Computed values

Within r2SCAN+D3(BJ), triclinic H12CuSnN2O6 in P-1 is found to have a formation energy per atom of -0.9 eV atom⁻¹.
Within LAK, monoclinic Ga5AlN6 in Cm is found to have an effective mass of electrons of 0.22 m_e.
trigonal GeSi14C in P3m1 (-0.8% uniaxial strain parallel to [11-20]) was studied in DFT-PBEsol, where its average transverse strain equals 0.195 %.
trigonal ordered InSe0.5S0.5 in P-3m1 (ordering with P3m1 symmetry, 0% of pairs unlike) was studied in PBE+D3(BJ), where its total energy minus that of the P-6m2 configuration in which 33% of pairs are unlike equals -0.720 meV atom⁻¹.
Measurements on SrTiO3 (Pm-3m) find a smallest direct gap of 3.75 eV (cubic perovskite, Γ-Γ). cubic SrTiO3 in Pm-3m was studied in PBE+SOC, where its calculated minimum direct band gap equals 2.156 eV.
Within PET-OMat-S (machine-learned potential), cubic InTe in Fm-3m ((001)-plane biaxial strain: -3.6%, cell clamped out of plane) (remark: without LO-TO splitting) is found to have a highest phonon wavenumber at q = 0 (without LO–TO splitting) of 107 cm^-1.
trigonal HgSbS2 in P3m1 (constrained to the HgSbSe2 lattice) was studied in DFT-PBE, where its ⟨dNN⟩ equals 2.653 Å and its average of the 4 shortest interatomic distances from the S site equals 2.861 Å.
Within vdW-DF-cx, hexagonal ZnSiN2 in P-6m2 is found to have an average volume per atom of 12 Å³ per atom.
hexagonal NaCuHg in P-6m2 was studied in DFT-PBE (remark: doubtful), where its DOS near EF (about ±0.2 eV) equals 0.287 states/eV per atom and its mean Fermi speed equals 9.751 10⁵ m/s.
Within Stillinger-Weber (force field), tetragonal Hg5S2Se2Te in I-4m2 is found to have a K0 of 54 GPa.
Measurements on unstrained LiAlO2 (P41212) find a volume of 10.43 Å³/atom (345 K, diffraction). Within PET-OMat-S (machine-learned potential), layered α-LiAlO2 (+0.5% uniaxial strain parallel to [0001]) is found to have an average volume per atom of 8 Å³ per atom.
Within revTPSS, tetragonal KSbF6 in P4_2/mcm is found to have a calculated minimum direct band gap of 5.429 eV.